First-principles data

EAM (force field) run on Pd2Au3Ag (space group C2/m, monoclinic), biaxial ε∥ = +0.5%, (001) plane finished: atomic volume = 16.2 Å³/atom
SevenNet-0+D3(BJ) (machine-learned potential) run on paraelectric lithium metaniobate finished: atomic volume = 10.9 Å³/atom [measured: volume 10.29 Å³/atom (diffraction)]